With r²SCAN+rVV10, we obtain for CsNaY₃(O₂)F₉ (space group #1) a volume of 15.1 Å³/atom.
With r²SCAN, we obtain for HfZrRu₂ (space group #225) a shear modulus of 99 GPa and a Young's modulus of 256 GPa.
Calculations on ZnGeP₂ (space group #115) (temperature: 300, grain: 20) with Boltzmann equation in PET-MAD, on a structure that the potential relaxed and DFT didn't yield a share of the lattice thermal conductivity that is tunnelling between modes at 300 K by the Boltzmann equation in a learned potential of 0.00 %, a share of the heat-carrying phonons' scattering that is by four-phonon collisions at 300 K by the Boltzmann equation in a learned potential of 11.0 %, a free path beyond which half of the heat is carried at 300 K by the Boltzmann equation in a learned potential of 468.0 nm, a lattice thermal conductivity along a at 300 K by the Boltzmann equation in a learned potential of 52.00 W/(m K), a lattice thermal conductivity along b at 300 K by the Boltzmann equation in a learned potential of 52.00 W/(m K) and a lattice thermal conductivity along c at 300 K by the Boltzmann equation in a learned potential of 47.03 W/(m K). Experiment gives ZnGeP2 (I-42d) a thermal conductivity of 35 W/(m K) (in the basal plane, 300 K). Experiment gives ZnGeP2 (chalcopyrite, I-42d) a thermal conductivity of 36 W/(m K) (single crystal, along c).
Calculations on Y₃AlPo₆ (space group #36) with HSEsol yield a volume of 34.0 Å³/atom.
Calculations on Ge3SiS8 (space group I-4) with r²SCAN yield an electronic permittivity by r2SCAN of 5.12.
Calculations on cubic BaZrO₃ (start: r²SCAN, carriers: electrons) with G0W0 from r²SCAN, with spin-orbit coupling where it matters, averaged at 300 K, over all directions yield a mean electron mass by G0W0 of 0.57 mₑ.
Calculations on wurtzite GeC (space group P63mc) (temperature: 300, mass of: Ge, mass: 28.1) with Boltzmann equation in r²SCAN, with Ge's mass set to 28.1 yield a mean lattice thermal conductivity at 300 K by the Boltzmann equation in r2SCAN, with one element's mass changed of 328.12 W/(m K), a lattice thermal conductivity in its best direction at 300 K by the Boltzmann equation in r2SCAN, with one element's mass changed of 340.12 W/(m K), a lattice thermal conductivity in its worst direction at 300 K by the Boltzmann equation in r2SCAN, with one element's mass changed of 304.11 W/(m K), a ratio of the best direction's lattice thermal conductivity to the worst's at 300 K by the Boltzmann equation in r2SCAN, with one element's mass changed of 1.12, a mean lattice thermal conductivity with one isotope of each element at 300 K by the Boltzmann equation in r2SCAN, with one element's mass changed of 421.65 W/(m K) and a mean width of the phonons, as a share of their frequency, at 300 K by the Boltzmann equation in r2SCAN, with one element's mass changed of 0.15 %.
Calculations on SbAs₃ (space group #146) with r²SCAN+rVV10 yield a net moment of 0.00 μB/atom.